Relaxed structures from a DFT study of Pd on C's site in Si2CN4 (Aea2)

They can include metastable forms and reference structures, such as a clean host or a free molecule. Learned potentials proposed many of the starting structures, and made any amorphous part.

A periodic cell (C11N48PdSi24, charge +2), relaxed in r2SCAN with forces of up to 0.17 eV/Å left:
84
Lattice="10.9346 0 0 5.4673 -6.963 -7.2743 5.4673 6.963 -7.2743" pbc="T T T"
C 16.362 0.043 -14.225
N 19.35 -1.09 -12.068
C 19.228 0.103 -11.95
N 13.747 -1.14 -11.762
C 13.642 0.065 -11.768
N 19.133 1.299 -11.803
N 13.549 1.272 -11.711
Si 13.072 -4.182 -9.686
Si 7.706 -4.041 -9.717
Si 15.85 -2.933 -9.659
Si 10.397 -2.747 -9.661
Si 16.969 2.615 -9.727
Si 11.33 2.893 -9.677
Si 14.208 3.952 -9.66
Si 8.618 4.254 -9.662
N 16.929 0.948 -9.549
N 10.854 -1.143 -9.384
C 16.543 -0.189 -9.442
C 10.897 0.067 -9.404
N 10.947 1.275 -9.362
N 16.193 -1.332 -9.277
N 17.099 -3.921 -8.932
N 11.576 -3.826 -8.925
N 14.346 -3.355 -8.915
N 8.864 -3.064 -8.902
N 7.44 3.236 -8.925
N 12.845 3.284 -8.914
N 15.589 3.279 -8.933
N 10.148 3.929 -8.93
N 15.61 5.641 -7.994
Si 15.711 3.925 -7.358
Si 14.179 -2.874 -7.266
Si 13.006 2.767 -7.259
Si 6.04 -4.17 -7.226
Si 11.408 -4.112 -7.218
Si 8.724 -2.693 -7.22
Si 7.616 2.922 -7.238
Si 10.342 4.214 -7.231
N 13.888 -1.224 -7.084
C 13.625 -0.048 -7.134
N 13.371 1.132 -7.149
C 8.125 0.112 -6.964
N 10.983 -5.718 -6.928
N 8.357 -1.071 -6.95
N 7.886 1.294 -6.913
N 10.817 5.802 -6.921
N 6.2 -5.869 -6.767
N 12.936 -3.773 -6.497
N 7.507 -3.674 -6.468
N 15.675 -3.291 -6.499
N 10.235 -3.081 -6.479
N 11.515 3.159 -6.508
N 6.114 3.393 -6.48
N 14.273 3.677 -6.498
N 8.817 3.895 -6.486
Si 14.162 4.217 -4.861
Si 7.62 -4.098 -4.8
Si 13.123 -4.093 -4.821
Si 4.888 -2.77 -4.849
Si 10.395 -2.774 -4.793
Si 11.424 2.847 -4.822
Si 5.922 2.892 -4.826
Si 8.676 4.2 -4.793
N 5.311 -1.139 -4.72
C 5.406 0.064 -4.732
N 5.502 1.267 -4.694
C 11.002 0.012 -4.514
N 11.191 1.202 -4.491
N 10.834 -1.183 -4.436
N 11.572 -3.837 -4.088
N 6.088 -3.734 -4.07
N 8.824 -3.063 -4.064
N 3.341 -3.012 -4.075
N 7.465 3.157 -4.072
N 12.915 3.335 -4.08
N 10.182 3.766 -4.065
N 4.725 3.859 -4.06
N 2.866 1.3 -2.414
C 2.756 0.123 -2.243
N 8.076 0.994 -2.145
N 2.564 -1.075 -1.951
C 8.568 -0.057 -1.92
N 9.083 -1.229 -1.679
Pd 0.775 -0.294 -0.623

A periodic cell (C11N48PdSi24, charge +2, atomic moments summing to 1.6 μB), relaxed in r2SCAN with forces of up to 0.22 eV/Å left:
84
Lattice="10.9346 0 0 5.4673 -6.963 -7.2743 5.4673 6.963 -7.2743" pbc="T T T"
C 16.355 0.041 -14.234
N 19.328 -1.111 -12.07
C 19.214 0.083 -11.955
N 13.746 -1.13 -11.767
C 13.627 0.073 -11.806
N 13.507 1.28 -11.792
N 19.127 1.28 -11.812
Si 13.079 -4.184 -9.684
Si 7.703 -4.066 -9.702
Si 15.842 -2.92 -9.661
Si 10.4 -2.76 -9.663
Si 16.976 2.605 -9.728
Si 11.338 2.887 -9.681
Si 14.219 3.952 -9.654
Si 8.624 4.232 -9.667
N 16.945 0.938 -9.564
N 10.851 -1.154 -9.381
C 16.537 -0.187 -9.444
C 10.907 0.055 -9.412
N 10.972 1.262 -9.383
N 16.164 -1.321 -9.267
N 17.098 -3.881 -8.918
N 11.581 -3.833 -8.925
N 14.345 -3.351 -8.911
N 8.872 -3.084 -8.901
N 7.446 3.218 -8.923
N 12.849 3.291 -8.916
N 15.591 3.259 -8.936
N 10.15 3.903 -8.93
N 15.588 5.618 -7.943
Si 15.701 3.893 -7.359
Si 14.162 -2.861 -7.265
Si 12.995 2.77 -7.26
Si 6.035 -4.061 -7.211
Si 11.41 -4.12 -7.218
Si 8.747 -2.676 -7.229
N 13.331 1.133 -7.159
Si 7.619 2.923 -7.236
Si 10.342 4.211 -7.236
N 13.826 -1.225 -7.093
C 13.578 -0.047 -7.143
N 8.421 -1.046 -6.985
C 8.162 0.13 -6.972
N 6.238 -5.774 -6.922
N 10.974 -5.721 -6.929
N 7.9 1.305 -6.892
N 10.81 5.8 -6.937
N 12.94 -3.788 -6.5
N 7.5 -3.592 -6.457
N 15.663 -3.227 -6.492
N 10.244 -3.083 -6.478
N 11.513 3.167 -6.5
N 6.115 3.392 -6.482
N 14.272 3.651 -6.488
N 8.817 3.903 -6.488
Si 14.157 4.199 -4.852
Si 7.62 -4.064 -4.807
Si 13.125 -4.11 -4.825
Si 4.877 -2.75 -4.834
Si 10.406 -2.777 -4.791
Si 11.422 2.846 -4.816
Si 5.93 2.899 -4.824
Si 8.677 4.207 -4.795
N 5.292 -1.124 -4.67
C 5.397 0.077 -4.705
N 5.5 1.279 -4.686
C 10.997 0.011 -4.513
N 11.171 1.203 -4.495
N 10.838 -1.185 -4.433
N 11.577 -3.845 -4.087
N 6.088 -3.723 -4.074
N 8.835 -3.061 -4.057
N 3.341 -3.038 -4.076
N 7.472 3.16 -4.07
N 12.917 3.311 -4.069
N 10.182 3.777 -4.067
N 4.73 3.863 -4.064
N 2.835 1.271 -2.392
C 2.749 0.087 -2.243
N 8.089 0.993 -2.134
N 2.593 -1.118 -1.976
C 8.584 -0.053 -1.89
N 9.105 -1.226 -1.654
Pd 0.839 -0.4 -0.503

A periodic cell (C11N48PdSi24, charge +1, atomic moments summing to 2.2 μB), relaxed in r2SCAN with forces of up to 0.22 eV/Å left:
84
Lattice="10.9346 0 0 5.4673 -6.963 -7.2743 5.4673 6.963 -7.2743" pbc="T T T"
C 16.398 0.028 -14.309
Pd 20.941 0.067 -13.423
N 19.619 -1.085 -12.095
C 13.683 0.031 -11.897
C 19.125 0.032 -11.906
N 13.565 1.231 -11.88
N 13.804 -1.166 -11.845
N 18.823 1.187 -11.806
Si 7.688 -4.091 -9.709
Si 13.183 -4.11 -9.694
Si 10.441 -2.816 -9.711
Si 15.873 -2.73 -9.72
Si 11.472 2.828 -9.705
Si 16.922 2.899 -9.692
Si 8.741 4.179 -9.695
Si 14.177 4.196 -9.693
N 10.811 -1.184 -9.502
N 16.279 -1.114 -9.468
C 10.959 0.012 -9.485
C 16.381 0.087 -9.481
N 11.093 1.209 -9.422
N 16.494 1.286 -9.443
N 11.656 -3.775 -8.954
N 17.111 -3.682 -8.966
N 8.924 -3.157 -8.961
N 7.513 3.219 -8.957
N 12.984 3.19 -8.952
N 10.259 3.81 -8.957
N 15.711 3.878 -8.952
N 14.373 -3.1 -8.946
Si 11.473 -4.129 -7.28
Si 6.046 -3.989 -7.3
Si 8.773 -2.787 -7.29
Si 14.191 -2.783 -7.268
Si 7.697 2.822 -7.291
Si 13.128 2.821 -7.282
Si 15.895 4.09 -7.26
Si 10.399 4.175 -7.279
N 5.531 -5.657 -7.081
C 8.261 0.019 -7.071
N 8.159 1.217 -7.073
N 11.091 -5.741 -6.986
N 8.364 -1.181 -7.016
C 13.631 0.005 -7.01
N 13.474 1.196 -7.02
N 10.782 5.796 -7.01
N 13.781 -1.191 -6.931
N 5.663 5.634 -6.816
N 13.006 -3.812 -6.528
N 7.545 -3.749 -6.524
N 10.276 -3.135 -6.525
N 15.725 -3.122 -6.526
N 6.161 3.069 -6.533
N 11.624 3.211 -6.535
N 8.881 3.823 -6.535
N 14.368 3.764 -6.53
Si 10.392 -2.736 -4.854
Si 11.47 2.886 -4.856
Si 14.254 4.124 -4.866
Si 8.732 4.186 -4.862
Si 7.69 -4.117 -4.839
Si 13.099 -4.072 -4.841
Si 4.939 -2.816 -4.832
Si 6.046 2.777 -4.838
N 10.723 -1.106 -4.602
C 5.507 -0.022 -4.554
C 10.947 0.078 -4.598
N 5.305 -1.209 -4.529
N 5.71 1.163 -4.509
N 11.177 1.26 -4.533
N 6.15 -3.804 -4.117
N 11.613 -3.698 -4.094
N 3.431 -3.204 -4.092
N 8.884 -3.113 -4.1
N 7.545 3.191 -4.099
N 12.974 3.314 -4.093
N 4.814 3.753 -4.111
N 10.253 3.85 -4.112
N 2.908 -1.151 -2.223
C 2.725 0.04 -2.242
C 8.223 0.046 -2.16
N 2.543 1.234 -2.22
N 8.29 -1.158 -2.125
N 8.157 1.25 -2.116

A periodic cell (C11N48PdSi24, atomic moments summing to 1.5 μB), relaxed in r2SCAN with forces of up to 0.22 eV/Å left:
84
Lattice="10.9346 0 0 5.4673 -6.963 -7.2743 5.4673 6.963 -7.2743" pbc="T T T"
C 16.406 0.015 -14.336
Pd 21.052 -0.043 -13.562
N 19.633 -1.102 -12.089
N 13.927 -1.14 -11.857
C 13.703 0.041 -11.891
C 19.149 0.016 -11.919
N 18.764 1.142 -11.762
N 13.497 1.228 -11.845
Si 7.695 -4.101 -9.716
Si 13.201 -4.101 -9.711
Si 10.458 -2.832 -9.728
Si 15.894 -2.755 -9.729
Si 11.479 2.836 -9.722
Si 16.928 2.876 -9.706
Si 8.729 4.156 -9.709
Si 14.207 4.191 -9.697
N 10.803 -1.188 -9.541
N 16.285 -1.13 -9.509
C 10.962 0.007 -9.534
C 16.383 0.07 -9.509
N 11.11 1.204 -9.479
N 16.483 1.269 -9.456
N 11.681 -3.766 -8.951
N 17.131 -3.688 -8.974
N 8.946 -3.177 -8.969
N 7.519 3.183 -8.959
N 12.994 3.196 -8.971
N 10.251 3.797 -8.969
N 15.735 3.861 -8.952
N 14.394 -3.115 -8.947
Si 11.497 -4.136 -7.282
Si 5.999 -4.023 -7.298
Si 8.76 -2.827 -7.296
Si 14.206 -2.778 -7.267
Si 7.719 2.775 -7.296
Si 13.146 2.823 -7.301
Si 10.409 4.159 -7.296
Si 15.952 4.066 -7.25
N 16.119 -5.503 -7.116
C 8.311 -0.011 -7.097
C 13.579 -0.005 -7.055
N 8.29 1.193 -7.126
N 11.09 -5.752 -7.029
N 8.346 -1.214 -7.015
N 13.64 -1.209 -7
N 13.494 1.195 -7.047
N 10.789 5.783 -7.03
N 5.785 5.492 -6.663
N 6.166 2.934 -6.551
N 14.393 3.745 -6.55
N 7.539 -3.793 -6.539
N 13.031 -3.836 -6.529
N 10.279 -3.153 -6.537
N 15.766 -2.962 -6.542
N 11.638 3.203 -6.548
N 8.891 3.809 -6.546
Si 7.677 -4.115 -4.854
Si 10.402 -2.759 -4.864
Si 11.498 2.873 -4.867
Si 14.275 4.126 -4.891
Si 8.758 4.193 -4.876
Si 13.11 -4.133 -4.842
Si 4.928 -2.774 -4.84
Si 6.071 2.757 -4.842
N 10.727 -1.123 -4.621
C 10.967 0.058 -4.623
N 11.211 1.238 -4.568
C 5.504 -0.012 -4.452
N 5.178 -1.169 -4.404
N 5.831 1.145 -4.412
N 6.155 -3.751 -4.123
N 11.621 -3.712 -4.104
N 3.433 -3.237 -4.101
N 8.894 -3.131 -4.108
N 7.556 3.233 -4.109
N 12.996 3.302 -4.105
N 4.818 3.713 -4.119
N 10.27 3.817 -4.123
C 2.714 0.019 -2.255
N 2.561 1.216 -2.259
N 2.869 -1.178 -2.215
N 8.32 -1.158 -2.15
C 8.242 0.046 -2.2
N 8.154 1.247 -2.193

A periodic cell (C11N48PdSi24, charge -1, atomic moments summing to 0.8 μB), relaxed in r2SCAN with forces of up to 0.15 eV/Å left:
84
Lattice="10.9346 0 0 5.4673 -6.963 -7.2743 5.4673 6.963 -7.2743" pbc="T T T"
C 16.386 0 -14.323
Pd 11.316 0.235 -14.2
N 19.213 -1.227 -11.95
C 19.108 -0.027 -11.919
N 13.876 -1.101 -11.768
N 18.996 1.171 -11.823
C 13.744 0.106 -11.739
N 13.655 1.304 -11.62
Si 10.421 -2.777 -9.758
Si 14.105 4.055 -9.765
Si 13.09 -4.197 -9.739
Si 7.678 -4.063 -9.658
Si 15.818 -2.854 -9.684
Si 16.895 2.751 -9.718
Si 11.359 2.862 -9.736
Si 8.649 4.215 -9.708
N 10.959 -1.18 -9.618
C 10.933 0.028 -9.599
N 10.913 1.233 -9.531
N 16.095 -1.217 -9.37
C 16.426 -0.058 -9.424
N 16.781 1.092 -9.407
N 11.582 -3.806 -8.975
N 14.317 -3.273 -8.955
N 8.891 -3.01 -8.985
N 12.865 3.149 -8.955
N 7.425 3.276 -8.951
N 15.574 3.562 -8.987
N 17.085 -3.741 -8.905
N 10.152 3.821 -8.942
Si 11.423 -4.154 -7.291
Si 14.115 -2.866 -7.3
Si 8.878 -2.504 -7.326
N 9.002 -0.814 -7.279
Si 13 2.747 -7.294
Si 7.61 2.959 -7.273
Si 15.716 4.018 -7.337
Si 10.352 4.173 -7.268
N 15.978 5.675 -7.342
Si 6.122 -3.773 -7.179
N 13.561 -1.283 -7.112
C 13.457 -0.084 -7.113
C 8.49 0.268 -7.131
N 13.332 1.112 -7.058
N 10.959 -5.758 -7.018
N 10.887 5.757 -7.018
N 8.016 1.358 -6.933
N 12.959 -3.889 -6.539
N 7.535 -3.072 -6.5
N 10.281 -3.124 -6.54
N 15.635 -3.045 -6.531
N 11.505 3.123 -6.513
N 6.082 3.216 -6.54
N 14.249 3.636 -6.522
N 8.814 3.943 -6.52
N 6.494 -5.147 -6.226
Si 7.512 -4.157 -5.023
Si 5.968 2.86 -4.873
Si 14.129 4.102 -4.877
Si 13.087 -4.189 -4.849
Si 10.335 -2.856 -4.834
Si 4.831 -2.745 -4.835
Si 11.403 2.782 -4.823
Si 8.695 4.245 -4.823
N 5.075 -1.1 -4.562
C 5.374 0.064 -4.608
N 5.661 1.232 -4.594
N 10.799 -1.244 -4.512
C 10.915 -0.045 -4.548
N 11.039 1.159 -4.523
N 8.801 -3.178 -4.158
N 11.553 -3.871 -4.121
N 6.088 -3.639 -4.086
N 3.319 -3.151 -4.104
N 7.468 3.248 -4.116
N 12.919 3.173 -4.075
N 4.72 3.78 -4.134
N 10.2 3.776 -4.088
C 8.137 -0.073 -2.252
N 7.952 1.123 -2.285
N 8.307 -1.263 -2.175
N 2.866 -1.103 -2.195
C 2.771 0.098 -2.179
N 2.708 1.304 -2.116

A periodic cell (C11N48PdSi24, charge -1, atomic moments summing to 0.8 μB), relaxed in r2SCAN with forces of up to 0.16 eV/Å left:
84
Lattice="10.9346 0 0 5.4673 -6.963 -7.2743 5.4673 6.963 -7.2743" pbc="T T T"
C 16.4 -0.016 -14.362
Pd 10.817 -0.171 -13.75
C 19.062 -0.061 -11.867
C 13.712 0.018 -11.89
N 18.83 1.12 -11.867
N 13.49 1.202 -11.853
N 13.966 -1.16 -11.845
N 19.263 -1.25 -11.789
Si 7.661 -4.191 -9.714
Si 13.175 -4.123 -9.712
Si 10.411 -2.848 -9.729
Si 15.89 -2.822 -9.732
Si 11.462 2.822 -9.73
Si 16.911 2.799 -9.735
Si 8.694 4.085 -9.714
Si 14.208 4.154 -9.723
N 10.73 -1.203 -9.488
N 16.312 -1.213 -9.48
C 10.939 -0.015 -9.526
C 16.398 -0.013 -9.522
N 11.148 1.174 -9.499
N 16.482 1.187 -9.502
N 11.651 -3.779 -8.965
N 17.099 -3.77 -8.965
N 8.905 -3.24 -8.975
N 14.371 -3.127 -8.965
N 7.498 3.092 -8.971
N 12.965 3.215 -8.974
N 10.217 3.743 -8.965
N 15.694 3.739 -8.972
Si 11.496 -4.16 -7.298
Si 5.92 -4.026 -7.267
Si 8.739 -2.871 -7.303
Si 14.18 -2.741 -7.292
Si 7.673 2.734 -7.287
Si 13.155 2.867 -7.301
Si 15.992 4.042 -7.28
Si 10.377 4.123 -7.297
N 11.133 -5.79 -7.053
N 13.581 -1.168 -7.095
C 8.302 -0.049 -7.098
C 13.576 0.039 -7.094
N 8.267 1.154 -7.106
N 6.163 5.284 -7.05
N 10.731 5.76 -7.07
N 8.358 -1.252 -7.034
N 13.549 1.242 -7.038
N 5.108 -5.393 -6.771
N 7.496 -3.798 -6.557
N 10.255 -3.219 -6.551
N 15.737 -2.861 -6.554
N 14.393 3.809 -6.557
N 13.012 -3.795 -6.548
N 6.114 2.815 -6.538
N 11.632 3.197 -6.547
N 8.871 3.753 -6.54
Si 13.127 -4.196 -4.88
Si 7.643 -4.143 -4.881
Si 10.395 -2.839 -4.878
Si 11.478 2.806 -4.877
Si 14.223 4.114 -4.872
Si 8.742 4.16 -4.877
Si 4.899 -2.775 -4.84
Si 6.03 2.736 -4.83
C 10.929 -0.015 -4.671
N 11.09 1.178 -4.651
N 10.766 -1.209 -4.642
N 5.139 -1.17 -4.377
C 5.462 -0.012 -4.389
N 5.78 1.147 -4.306
N 11.618 -3.792 -4.132
N 6.148 -3.736 -4.121
N 3.41 -3.258 -4.113
N 8.875 -3.176 -4.132
N 13.001 3.123 -4.128
N 7.528 3.215 -4.11
N 4.793 3.724 -4.122
N 10.257 3.765 -4.127
N 2.832 -1.253 -2.221
N 8.385 -1.171 -2.212
C 2.673 -0.06 -2.212
C 8.262 0.029 -2.218
N 2.524 1.138 -2.166
N 8.131 1.227 -2.182

A periodic cell (C11N48PdSi24, charge -2, atomic moments summing to 1.6 μB), relaxed in r2SCAN with forces of up to 0.31 eV/Å left:
84
Lattice="10.9346 0 0 5.4673 -6.963 -7.2743 5.4673 6.963 -7.2743" pbc="T T T"
C 16.386 0.033 -14.341
Pd 21.456 -0.249 -14.097
N 13.567 1.293 -11.964
C 13.667 0.093 -11.938
N 13.79 -1.105 -11.836
N 18.864 1.124 -11.747
C 19.102 -0.069 -11.629
N 19.297 -1.241 -11.431
Si 7.729 -3.997 -9.776
Si 10.473 -2.82 -9.756
Si 11.422 2.809 -9.771
Si 13.179 -4.178 -9.723
Si 15.882 -2.736 -9.71
N 10.858 1.21 -9.711
Si 16.942 2.891 -9.682
Si 14.146 4.088 -9.66
Si 8.75 4.235 -9.747
C 10.907 0.004 -9.645
N 10.954 -1.199 -9.53
N 16.022 -1.073 -9.405
C 16.373 0.081 -9.42
N 16.705 1.239 -9.368
N 17.184 -3.579 -8.986
N 14.406 -3.247 -8.958
N 8.974 -3.106 -8.956
N 12.946 3.02 -8.979
N 7.507 3.338 -8.963
N 10.254 3.822 -8.98
N 11.678 -3.787 -8.949
N 15.66 3.747 -8.911
N 12.651 0.767 -7.377
Si 6.115 -4.051 -7.321
Si 11.48 -4.138 -7.274
Si 14.219 -2.931 -7.277
Si 8.84 -2.68 -7.302
Si 12.99 2.452 -7.315
Si 7.693 2.955 -7.3
Si 10.434 4.178 -7.301
C 13.229 -0.279 -7.19
Si 15.592 3.747 -7.171
N 5.965 -5.684 -7.128
N 8.574 -1.026 -7.092
C 8.387 0.164 -7.133
N 8.224 1.356 -7.122
N 10.891 5.792 -7.052
N 10.93 -5.722 -7.025
N 13.771 -1.332 -6.957
N 15.75 -3.17 -6.556
N 13.019 -3.924 -6.521
N 7.579 -3.533 -6.529
N 10.334 -3.08 -6.518
N 6.186 3.166 -6.536
N 11.589 3.163 -6.548
N 8.893 3.937 -6.544
N 14.38 2.752 -6.441
N 14.99 5.117 -6.389
Si 14.318 4.191 -5.055
Si 7.702 -4.036 -4.899
Si 4.926 -2.808 -4.892
Si 6.063 2.803 -4.861
Si 8.746 4.247 -4.855
Si 13.141 -4.232 -4.82
Si 10.436 -2.743 -4.825
Si 11.498 2.911 -4.846
N 5.186 -1.164 -4.627
C 5.53 -0.009 -4.643
C 10.935 0.09 -4.559
N 5.892 1.138 -4.597
N 10.811 -1.114 -4.541
N 11.052 1.29 -4.517
N 13.01 3.284 -4.164
N 6.191 -3.696 -4.135
N 11.633 -3.739 -4.089
N 3.432 -3.214 -4.123
N 8.918 -3.124 -4.083
N 7.575 3.215 -4.113
N 4.807 3.67 -4.098
N 10.276 3.913 -4.124
N 2.993 -1.075 -2.285
C 2.792 0.12 -2.288
N 2.616 1.311 -2.258
N 8.164 -1.272 -2.163
C 8.121 -0.066 -2.207
N 8.035 1.139 -2.225

A periodic cell (C11N48PdSi24, charge -1, atomic moments summing to 0.8 μB), relaxed in r2SCAN with forces of up to 0.19 eV/Å left:
84
Lattice="10.9346 0 0 5.4673 -6.963 -7.2743 5.4673 6.963 -7.2743" pbc="T T T"
Pd 21.384 -0.192 -14.252
C 16.387 0.03 -14.33
N 13.534 1.259 -11.965
C 13.655 0.061 -11.93
N 13.776 -1.136 -11.831
N 18.855 1.125 -11.794
C 19.043 -0.072 -11.708
N 19.185 -1.26 -11.542
Si 7.731 -4.02 -9.774
Si 11.416 2.805 -9.766
Si 13.189 -4.182 -9.716
Si 10.48 -2.832 -9.739
Si 15.879 -2.719 -9.722
Si 16.946 2.893 -9.69
Si 14.153 4.097 -9.665
Si 8.744 4.225 -9.744
C 10.909 -0.003 -9.605
N 10.878 1.205 -9.647
N 10.934 -1.207 -9.516
N 15.998 -1.06 -9.416
C 16.338 0.095 -9.431
N 16.651 1.258 -9.375
N 17.198 -3.532 -8.992
N 14.412 -3.242 -8.958
N 8.975 -3.125 -8.958
N 12.946 3.038 -8.991
N 7.515 3.303 -8.962
N 10.252 3.828 -8.982
N 11.685 -3.797 -8.948
N 15.683 3.786 -8.911
N 5.829 -5.644 -7.369
Si 11.484 -4.144 -7.273
Si 6.115 -3.991 -7.343
Si 14.226 -2.925 -7.279
Si 8.836 -2.717 -7.3
N 12.828 0.846 -7.286
Si 12.962 2.536 -7.329
Si 7.716 2.901 -7.306
Si 10.415 4.183 -7.301
Si 15.707 3.81 -7.184
N 8.5 -1.082 -7.065
C 13.344 -0.235 -7.138
C 8.367 0.114 -7.119
N 8.251 1.312 -7.118
N 10.948 -5.727 -7.012
N 10.88 5.788 -7.04
N 13.82 -1.323 -6.94
N 13.021 -3.907 -6.526
N 7.585 -3.609 -6.532
N 15.753 -3.182 -6.545
N 10.332 -3.091 -6.519
N 6.2 3.097 -6.536
N 14.306 3.094 -6.494
N 11.558 3.157 -6.545
N 8.88 3.918 -6.548
N 15.293 5.186 -6.249
Si 14.331 4.198 -5.016
Si 7.703 -4.066 -4.885
Si 4.928 -2.823 -4.878
Si 8.749 4.223 -4.859
Si 13.135 -4.214 -4.831
Si 10.431 -2.746 -4.83
Si 6.075 2.781 -4.843
Si 11.5 2.894 -4.839
N 5.205 -1.188 -4.604
C 5.521 -0.027 -4.623
C 10.921 0.083 -4.555
N 5.844 1.131 -4.584
N 10.786 -1.119 -4.542
N 11.043 1.282 -4.507
N 13.03 3.229 -4.165
N 6.182 -3.733 -4.139
N 11.635 -3.734 -4.092
N 3.431 -3.224 -4.119
N 8.915 -3.142 -4.083
N 7.585 3.188 -4.109
N 4.822 3.673 -4.091
N 10.281 3.909 -4.127
N 2.951 -1.094 -2.28
C 2.761 0.102 -2.265
C 8.127 -0.066 -2.197
N 8.044 1.135 -2.22
N 2.582 1.292 -2.207
N 8.176 -1.273 -2.127

A periodic cell (C11N48PdSi24, charge -2, atomic moments summing to 1.7 μB), relaxed in r2SCAN with forces of up to 0.14 eV/Å left:
84
Lattice="10.9346 0 0 5.4673 -6.963 -7.2743 5.4673 6.963 -7.2743" pbc="T T T"
C 16.402 0.002 -14.349
Pd 10.927 -0.002 -13.802
N 13.886 -1.162 -11.754
C 13.774 0.043 -11.757
N 18.893 1.158 -11.766
C 19.037 -0.044 -11.742
N 13.709 1.245 -11.656
N 19.13 -1.241 -11.617
Si 7.746 -4.049 -9.762
Si 10.475 -2.818 -9.776
Si 11.397 2.813 -9.775
Si 14.121 4.051 -9.759
Si 13.165 -4.203 -9.737
Si 15.905 -2.839 -9.695
Si 16.898 2.845 -9.695
Si 8.707 4.201 -9.738
N 11.006 -1.209 -9.599
C 10.935 -0.003 -9.629
N 10.864 1.204 -9.604
N 16.197 -1.188 -9.39
C 16.401 0.003 -9.423
N 16.605 1.194 -9.385
N 11.659 -3.812 -8.974
N 14.39 -3.261 -8.97
N 8.962 -3.071 -8.991
N 12.911 3.063 -8.992
N 7.479 3.266 -8.97
N 10.212 3.808 -8.975
N 17.153 -3.778 -8.948
N 15.65 3.782 -8.948
Si 11.471 -4.16 -7.295
Si 14.204 -2.936 -7.293
Si 8.904 -2.585 -7.341
N 8.938 -0.893 -7.291
N 12.913 0.889 -7.291
Si 12.966 2.582 -7.339
Si 7.667 2.941 -7.295
Si 10.399 4.161 -7.297
Si 6.186 -3.965 -7.221
C 13.356 -0.221 -7.159
C 8.511 0.223 -7.162
Si 15.682 3.96 -7.22
N 10.916 5.758 -7.052
N 10.952 -5.755 -7.043
N 13.759 -1.342 -6.98
N 8.124 1.35 -6.986
N 15.721 -3.169 -6.561
N 6.15 3.167 -6.56
N 13.007 -3.932 -6.541
N 7.592 -3.236 -6.53
N 10.339 -3.116 -6.54
N 11.531 3.121 -6.54
N 14.28 3.225 -6.525
N 8.862 3.939 -6.541
N 6.471 -5.358 -6.282
N 15.388 5.35 -6.282
Si 7.54 -4.263 -5.064
Si 14.335 4.266 -5.062
Si 4.897 -2.816 -4.883
Si 6.041 2.809 -4.882
Si 13.105 -4.197 -4.837
Si 10.345 -2.825 -4.835
Si 11.523 2.833 -4.834
Si 8.762 4.198 -4.836
C 5.469 -0.003 -4.655
N 5.151 -1.164 -4.627
C 10.933 0.005 -4.565
N 5.785 1.158 -4.625
N 10.724 -1.186 -4.538
N 11.14 1.195 -4.529
N 8.833 -3.225 -4.15
N 13.034 3.234 -4.151
N 11.591 -3.786 -4.102
N 6.137 -3.71 -4.125
N 3.382 -3.187 -4.128
N 7.557 3.179 -4.129
N 4.801 3.705 -4.125
N 10.278 3.796 -4.104
N 8.196 -1.287 -2.197
N 2.905 -1.123 -2.224
C 8.127 -0.085 -2.236
C 2.807 0.084 -2.242
N 8.037 1.122 -2.224
N 2.728 1.285 -2.212

A periodic cell (C11N48PdSi24, charge -1, atomic moments summing to 0.7 μB), relaxed in r2SCAN with forces of up to 0.12 eV/Å left:
84
Lattice="10.9346 0 0 5.4673 -6.963 -7.2743 5.4673 6.963 -7.2743" pbc="T T T"
C 16.389 -0.008 -14.316
C 13.672 0.001 -11.895
C 19.13 -0.02 -11.865
N 13.53 1.199 -11.887
N 13.843 -1.188 -11.825
N 19.264 -1.22 -11.803
N 18.964 1.175 -11.846
Si 7.618 -4.153 -9.677
Si 13.149 -4.154 -9.698
Si 10.405 -2.856 -9.71
Si 15.831 -2.737 -9.719
Si 11.458 2.8 -9.698
Si 16.957 2.864 -9.693
Si 14.202 4.132 -9.686
Si 8.749 4.221 -9.706
N 16.011 -1.075 -9.499
C 10.924 -0.025 -9.468
C 16.384 0.069 -9.479
N 10.723 -1.214 -9.445
N 11.122 1.164 -9.423
N 16.751 1.213 -9.402
N 17.101 -3.58 -8.954
N 8.909 -3.258 -8.952
N 11.635 -3.794 -8.945
N 14.345 -3.168 -8.949
N 12.971 3.172 -8.948
N 7.51 3.295 -8.937
N 15.698 3.749 -8.938
N 10.246 3.775 -8.946
Si 11.47 -4.153 -7.271
Si 5.954 -4.05 -7.299
Si 8.731 -2.841 -7.289
Si 14.168 -2.793 -7.275
Si 7.681 2.8 -7.292
Si 13.148 2.838 -7.267
Si 10.395 4.132 -7.271
C 8.296 -0.002 -7.154
N 8.247 1.202 -7.184
Si 15.949 4.113 -7.238
N 5.357 -5.628 -7.079
N 8.364 -1.204 -7.083
C 13.604 0.011 -7.052
N 11.078 -5.776 -7.014
N 13.656 -1.194 -7.048
N 13.536 1.213 -6.997
N 10.763 5.761 -7.005
N 5.846 5.474 -6.742
N 7.49 -3.754 -6.522
N 12.987 -3.807 -6.521
N 10.246 -3.185 -6.524
N 15.702 -3.028 -6.532
N 6.13 2.913 -6.543
N 11.623 3.179 -6.518
N 8.878 3.784 -6.521
N 14.369 3.803 -6.53
Si 7.654 -4.147 -4.859
Si 14.214 4.131 -4.851
Si 8.719 4.154 -4.856
Si 13.146 -4.157 -4.843
Si 4.938 -2.81 -4.842
Si 10.392 -2.822 -4.847
Si 6.008 2.759 -4.839
Si 11.464 2.823 -4.84
N 10.745 -1.188 -4.588
C 10.898 0.008 -4.612
N 11.038 1.205 -4.585
N 5.401 -1.223 -4.518
C 5.516 -0.026 -4.484
N 5.653 1.168 -4.378
N 6.138 -3.818 -4.104
N 11.624 -3.777 -4.105
N 3.421 -3.173 -4.101
N 8.875 -3.176 -4.098
N 12.998 3.126 -4.099
N 7.522 3.167 -4.102
N 4.787 3.746 -4.105
N 10.248 3.814 -4.112
N 3.112 -1.059 -2.337
C 8.225 -0.006 -2.174
N 8.065 1.188 -2.164
N 8.373 -1.202 -2.136
C 2.471 -0.064 -1.949
N 2.218 1.17 -1.947
Pd 0.933 -0.091 -0.524
